Computed values

Ba2BeN2 (space group I4/mmm), +1.5% uniaxial strain along [100]
functional: PBEsol
remark: without LO-TO splitting
highest-frequency Γ mode without LO–TO splitting: 1175 1/cm

Al₅GaSbAs₅ (space group P3m1, No. 156), under biaxial strain of -4.5% in the (0001) plane
functional: SevenNet-0 (machine-learned potential)
remark: without LO-TO splitting
highest-frequency Γ mode without LO–TO splitting: 349 1/cm

Ca2Rh3As (space group R-3m), +1% biaxial strain in the (0001) plane, other dimensions held
functional: r2SCAN
remark: without LO-TO splitting
highest-frequency Γ mode without LO–TO splitting: 253 1/cm

Hf4PtPd (space group P4/mmm), +2.4% uniaxial strain along [001], other dimensions held
functional: PBEsol
remark: without LO-TO splitting
highest-frequency Γ mode without LO–TO splitting: 168 1/cm

ordered Mg₀.₅Hg₀.₅Te (space group P3m1, No. 156)
functional: SG4
remark: without LO-TO splitting
highest-frequency Γ mode without LO–TO splitting: 244 1/cm

Ge₂Si₃C₃ (space group P3m1, No. 156)
functional: GFN1-xTB (tight binding)
remark: without LO-TO splitting
highest-frequency Γ mode without LO–TO splitting: 699 1/cm

CdCuCsTe₂ (space group Cmme, No. 67)
functional: r2SCAN
remark: without LO-TO splitting
highest-frequency Γ mode without LO–TO splitting: 266 1/cm

GaVF₆ (space group R3̄, No. 148), under biaxial strain of +1.5% in the (0001) plane
functional: LDA
remark: doubtful: it relaxed to a cell whose proportions differ from the given one's by over 8%; without LO-TO splitting
highest-frequency Γ mode without LO–TO splitting: 618 1/cm

In3GaTe2SeS (space group Cm), +4.5% shear strain between [001] and [010]
functional: HSE06+D3(BJ)
remark: without LO-TO splitting
highest-frequency Γ mode without LO–TO splitting: 296 1/cm

MoS₂ (space group P6̄m2, No. 187)
functional: rVV10
remark: without LO-TO splitting
highest-frequency Γ mode without LO–TO splitting: 442 1/cm
experiment: MoS2 (P63/mmc): highest zone-centre phonon 470 cm⁻¹ (300 K, infrared reflectivity)

Cr₄TaTi (space group F4̄3m, No. 216)
functional: r2SCAN
remark: without LO-TO splitting
highest-frequency Γ mode without LO–TO splitting: 420 1/cm

AgPd₂Zr (space group I4/mmm, No. 139)
functional: EAM (force field)
remark: without LO-TO splitting
highest-frequency Γ mode without LO–TO splitting: 209 1/cm

AlMoTa₂N₂ (space group P4/nmm, No. 129)
functional: PET-MAD-S 1.6 (machine-learned potential)
remark: without LO-TO splitting
highest-frequency Γ mode without LO–TO splitting: 562 1/cm

Nb7Au (space group P4/mmm)
functional: HSE06
remark: without LO-TO splitting
highest-frequency Γ mode without LO–TO splitting: 248 1/cm

C4F12P2 (space group P-1)
functional: PET-MAD-S 1.6+D3(BJ) (machine-learned potential)
remark: without LO-TO splitting
highest-frequency Γ mode without LO–TO splitting: 1166 1/cm

scheelite-type CaMoO4 (space group I41/a)
functional: r2SCAN
remark: without LO-TO splitting
highest-frequency Γ mode without LO–TO splitting: 895 1/cm
experiment: highest zone-centre phonon 880 cm⁻¹ (scheelite, powder, Raman)